Simulation summary

krypton (Fm3̄m), pressure: 3 GPa
functional: r2SCAN+D3(BJ)
atomic volume: 33.8 Å3/atom

AgInSb (I4mm)
functional: r2SCAN+SOC
calculated E_g: 0.00 eV

NbRuGe (P6̄m2)
functional: PBEsol
average DOS within approximately ±0.2 eV of the Fermi level: 0.500 states/eV per atom
Fermi-surface average of v_F: 5.659 10⁵ m/s
VRH shear modulus G: 93.60 GPa
Young's modulus (Voigt–Reuss–Hill average): 246.9 GPa
elastic stiffness constant C11: 410.2 GPa
elastic stiffness constant C12: 227.0 GPa

Co₂NiAl (Fm3̄m), uniaxially strained by +0.8% along [111]
functional: SCAN
average DOS within approximately ±0.2 eV of the Fermi level: 0.341 states/eV per atom
Fermi-surface average of v_F: 4.875 10⁵ m/s
near-E_F spin polarization: 15.60 %
maximum site-projected spin moment: 1.247 Bohr magnetons

Pb3CdSe4 (Amm2)
functional: rev-vdW-DF2
hole effective mass m_h* harmonically averaged over directions: 0.186 m₀

silicon tetrafluoride (I4̄3m)
functional: r2SCAN+D3(BJ)
bulk modulus B_0: 10 GPa

Na₂Li₂RhO₄ (C2/m)
functional: PBEsol
heat of formation: -1.48 eV atom⁻¹

YFe₂O₆ (P3̄1m)
functional: PBEsol
heat of formation: -1.96 eV atom⁻¹

Hf₄Ru₃Zn (P4/mmm), cell parameters taken from Hf₄Fe₃Zn
functional: r2SCAN
average DOS within approximately ±0.2 eV of the Fermi level: 0.213 states/eV per atom
VRH shear modulus G: 113.7 GPa
Young's modulus (Voigt–Reuss–Hill average): 295.0 GPa
elastic stiffness constant C11: 432.8 GPa
elastic stiffness constant C12: 152.4 GPa
elastic stiffness constant C13: 168.9 GPa

Ta2VS6 (P-31m)
functional: PBEsol+DMFT
largest persistent d-electron local moment in the paramagnet: 1.654 Bohr magnetons
largest equal-time local magnetic moment of any d shell: 2.289 Bohr magnetons

Fe₂Pt₃Pd₂ (C2/m), spin spiral, turn angle 120°
functional: r2SCAN
magnetic moment per atom: 0.00 μ_B/atom

B2AsP (P-4m2)
functional: DD-r2SCANH
calculated E_g: 1.53 eV

CdPb₃Zn₂O₆ (Cmm2), cell parameters taken from CdSn₃Zn₂O₆
functional: rev-vdW-DF2
calculated direct band gap: 0.843 eV

CaZn₂Sn₂ (I4/mmm)
functional: r2SCAN
average DOS within approximately ±0.2 eV of the Fermi level: 0.247 states/eV per atom

Ga2Al2SbAs3 (P3m1)
functional: r2SCAN
conduction-band effective mass: 0.13 m₀

Ru₆CuRhAl₁₆ (C2/m), (001) in-plane biaxial strain of +3%, no out-of-plane cell relaxation
functional: r2SCAN
average DOS within approximately ±0.4 eV of the Fermi level: 0.249 states/eV per atom
strain energy: 27.98 meV/atom
⟨σ_∥⟩ (tension positive): 10.11 GPa

molybdenum trioxide (Cmcm)
functional: rVV10
atomic volume: 12.8 Å3/atom
experiment: MoO3 (Pnma): volume = 12.69 Å³/atom (diffraction)

YScN₂ (C2), (010) in-plane biaxial strain of -1%
functional: MACE-MPA-0+D3(BJ) (machine-learned potential)
atomic volume: 12.7 Å3/atom

Zn₂HfSe₄ (I4̄2m)
functional: SevenNet-0 (machine-learned potential)
atomic volume: 27.1 Å3/atom

Fe₂S₃N (C2/m), C2/m configuration, 50% heteroatomic pairs
functional: HSE12s
remark: doubtful: it includes the strain energy of another functional's geometry
relative energy E_rel (reference: Pm ordering): 131.9 meV/atom

C₈H₁₂Cl₄N₄O₂V₂ (P1̄)
functional: HSE06+D3
magnetic moment per atom: 0.06 μ_B/atom

InCrO2 (C2/m)
functional: PET-OMat-S (machine-learned potential)
bulk modulus B_0: 130 GPa

Ba₂SiSSe₃ (P2₁/m)
functional: r2SCAN
conduction-band effective mass: 0.88 m₀

C16H22O8 (P-1), at 1 GPa
functional: rVV10
remark: doubtful: the cell isn't fully relaxed
lowest optical-branch frequency at the BZ center (negative for an imaginary mode): 59.12 1/cm

PbHg5S4Se2 (P3m1)
functional: HSE06
calculated direct band gap: 0.305 eV

A7 phosphorus (R3̄m), uniaxially strained by -0.5% along [11̄00]
functional: r2SCAN
calculated E_g: 0.00 eV
experiment: unstrained P (A17, Cmce): band gap = 0.3 eV

Fe2CoNiGe8 (Immm), +1.6% biaxial strain in the (010) plane
functional: PBEsol
magnetic moment per atom: 0.10 μ_B/atom

GaCuSO (R3m)
functional: PBEsol
VRH shear modulus G: 18.70 GPa
Young's modulus (Voigt–Reuss–Hill average): 52.91 GPa
elastic stiffness constant C11: 116.7 GPa
elastic stiffness constant C12: 71.79 GPa
elastic stiffness constant C13: 74.70 GPa
elastic stiffness constant C33: 354.0 GPa

BaAg₂SiSe₂Te₂ (Fmm2)
functional: PBEsol
heat of formation: -0.62 eV atom⁻¹

KVBr₆ (F4̄3m)
functional: LDA+U
remark: doubtful: the gap is so narrow that the bands may be crossed or inverted
calculated E_g: 0.10 eV

ScNbRuIn (P4mm)
functional: WC
average DOS within approximately ±0.2 eV of the Fermi level: 0.819 states/eV per atom
Fermi-surface average of v_F: 2.266 10⁵ m/s

BaTa₂S₆ (C2/m)
functional: HSE06
conduction-band effective mass: 0.74 m₀